Simulation summary

rev-vdW-DF2 run on trigonal GeBi2In2Te7 (P-3m1) finished: cell volume per atom = 32 A^3/atom
revPBE run on double perovskite Ba2LuRuO6 (remark: not the ground state) finished: magnetic moment = 0.3 μB/atom
LDA run on rhombohedral PbCd6S7 (R3m) finished: cell volume per atom = 25 A^3/atom
r2SCAN+rVV10 run on trigonal GeBiSb3Te7 (P3m1), (0001) in-plane biaxial strain of -1.5% finished: perpendicular strain ε⊥ along the (0001) normal = 1.692 %
PBE+D3(BJ) run on TaWSe4 (Pmmn), -1% uniaxial strain along [001] finished: a-axis length = 3.361 Å, cell length b = 12.68 Å, unit-cell edge length c = 5.752 Å, theoretical density = 9.223 g/cc, average nearest-neighbor distance = 2.549 Å, min. Se–1NN distance = 2.537 Å [experimental value: unstrained W0.50Ta0.50Se2 (alloy, CdCl2 type, R-3m): density = 8.999 g/cm³ (powder, X-ray density)]
PBE+U run on CsEuCl3 (Pnma) finished: ΔEf = -2.7 eV atom⁻¹
PBEsol run on monoclinic Ag2HgSiO4 (Pc), under uniaxial strain of +0.8% in the [010] direction finished: longest Hg–X distance (X = first-shell neighbor) = 2.372 Å, average lateral strain = -0.362 %
r2SCAN+D3(BJ) run on AuGaSSe, sheet, with the lattice vectors of InGaSSe (remark: doubtful) finished: E_vac − EF = 5.3 eV
MACE-MPA-0 (machine-learned potential) run on In5AlP6 (Cm), -1% uniaxial strain along [001] finished: E_strain = 0.701 meV/atom, axial stress under uniaxial loading (tensile positive) = -0.881 GPa
LDA run on monoclinic Ru3Ir2Co (C2/m), (100) in-plane biaxial strain of +0.5% finished: calculated energy band gap = 0.0 eV
PBEsol run on NbCoTe2, sheet, +1% biaxial strain in its plane finished: minimum optical phonon frequency ω_min at the Γ point (imaginary modes negative) = 35.31 cm^-1
PBE+D3(BJ) run on cubic LaAlO3 (Pm-3m) finished: calculated energy band gap = 3.6 eV [experimental value: LaAlO3 (perovskite, R-3c): band gap = 5.6 eV]
r2SCAN run on L12 NbRu3 (Pm-3m) finished: cell volume per atom = 15 A^3/atom
PBE run on clausthalite (PbSe) finished: polycrystalline shear modulus in the Voigt-Reuss-Hill approximation = 27.33 GPa, aggregate Young's modulus Y (VRH) = 68.63 GPa, c11 = 115.7 GPa, c12 = 12.39 GPa, c44 = 17.32 GPa [experimental value: shear modulus = 26.2 GPa (isotropic average of measured elastic constants), Young's modulus = 64.3 GPa (polycrystal, PECS sintered, resonant ultrasound spectroscopy), C11 = 123.7 GPa (300 K), C12 = 19 GPa (cubic), C44 = 15.9 GPa (300 K)]
PBEsol run on orthorhombic LiIrAu (Imma), under uniaxial strain of -2.4% in the [100] direction finished: cell volume per atom = 17 A^3/atom
PBEsol run on SnSi3O8 (P2/m), +1.5% uniaxial strain along [001], other dimensions held finished: hole conductivity effective mass (directional harmonic mean) = 1.369 m₀, E_strain = 2.073 meV/atom, axial stress under uniaxial loading (tensile positive) = 5.561 GPa